1. CuAg4La5 (P4/mmm, no. 123), (101) slab, 14.5 Å film: HSE06 computed VBM–CBM gap 0.0 eV
2. AlCuNi2 (I4/mmm, no. 139), (100) slab, 7.4 Å film: HSE06 computed VBM–CBM gap 0.0 eV
3. MnTaGe (P-62m, no. 189): HSE12s computed VBM–CBM gap 0.0 eV
4. Sn2FeZr6 (P-62m, no. 189): GAM computed VBM–CBM gap 0.0 eV
5. Al2In3Ti3 (P-62m, no. 189), (10-10) slab, 6.4 Å film: HSE06 computed VBM–CBM gap 0.0 eV
6. Sc2InN (Cmcm), (001) surface, 11.2 Å film: HSE06 computed VBM–CBM gap 0.0 eV
7. Ba2AuCu (R3m), (11-20) surface, 11.4 Å film: HSE06 computed VBM–CBM gap 0.0 eV
8. L12 Pt3Cr, (311) slab, 3.5 Å film: HSE06 computed VBM–CBM gap 0.0 eV
9. Mo4V (R-3m, no. 166), (0001) slab, 13.4 Å film: HSE06 computed VBM–CBM gap 0.0 eV
10. Rh3Zr2Hf (Immm, no. 71): LDA computed VBM–CBM gap 0.0 eV
11. Rb5Cl4I (C2/m, no. 12): GW (G0W0@PBE) computed VBM–CBM gap 6.1 eV
12. ZrMgLi2S4 (P2/m, no. 10): HSE06 computed VBM–CBM gap 1.8 eV
13. Mo3W2V3 (Immm, no. 71), (010) slab, 6.5 Å film: HSE06 computed VBM–CBM gap 0.0 eV
14. GaPdLa2 (P4/mmm, no. 123), (110) slab, 10.3 Å film: HSE06 computed VBM–CBM gap 0.0 eV
15. Pb4SSe2Te (C2/m), (001) surface, 7.1 Å film: PBEsol (remark: doubtful: the cell's symmetry or starting geometry may have kept it from a lower structure) computed VBM–CBM gap 0.2 eV
16. Ba2ZnNAs (P21/m), (010) surface, 8.3 Å film: r²SCAN computed VBM–CBM gap 1.0 eV
17. copper(II) tantalate (CuTa2O6) (P-1, no. 2), (100) slab, 14.6 Å film: HSEsol (remark: not the ground state) computed VBM–CBM gap 3.2 eV [experimental value: bulk CuTa2O6 (phase not stated): band gap 2.4 eV]
18. Pd3Ti2 (Cmcm, no. 63), (110) slab, 8.9 Å film: HSE06 computed VBM–CBM gap 0.0 eV
19. CdO (Fm-3m): HSE06 (remark: doubtful) computed VBM–CBM gap 0.9 eV [experimental value: band gap 0.8 eV (rock-salt, 298 K, indirect)]
20. Hf3Te2 (I4/mmm, no. 139), two-dimensional (2D) nanosheet, 3 layers: vdW-DF3-opt2 computed VBM–CBM gap 0.0 eV
21. TiNi2CuAl2 (Amm2): HSE06 computed VBM–CBM gap 0.0 eV
22. Ru2Si (C2/m, no. 12): r²SCAN+rVV10 computed VBM–CBM gap 0.0 eV
23. SnHfGe2O8 (Imm2, no. 44): HSE06 computed VBM–CBM gap 3.5 eV
24. PtTi2 (I4/mmm, no. 139): MS-PBEl computed VBM–CBM gap 0.0 eV
25. cubic magnesium silicide, (311) slab, 5.7 Å film: HSE06 computed VBM–CBM gap 0.0 eV [experimental value: bulk Mg2Si (cubic, Fm-3m): band gap 0.77 eV]
26. AlYMg, (10-10)-cut slab, about 9 Å thick, with La for the outermost Y: HSE06 computed VBM–CBM gap 0.0 eV
27. cesium magnesium bromide (CsMgBr3) (P63/mmc, no. 194), (10-10) slab, 6.5 Å film: GW (G0W0@r²SCAN) (remark: doubtful) computed VBM–CBM gap 7.4 eV
28. Co4P4Te3Se (Pc): HSEsol computed VBM–CBM gap 1.0 eV
29. Pd3RhSc4 (P4/mmm, no. 123): LDA computed VBM–CBM gap 0.0 eV
30. HgMnTe2 (R-3m, no. 166): PBEsol+DMFT computed VBM–CBM gap 0.0 eV
31. SnPb4Se5 (C2/m, no. 12): r²SCAN-L computed VBM–CBM gap 0.4 eV
32. InPd2U2 (P4/mbm, no. 127), (100) slab, 11.2 Å film: PBEsol computed VBM–CBM gap 0.0 eV [experimental value: bulk InPd2U2 (P4/mbm): band gap 0 eV (a metal, no gap)]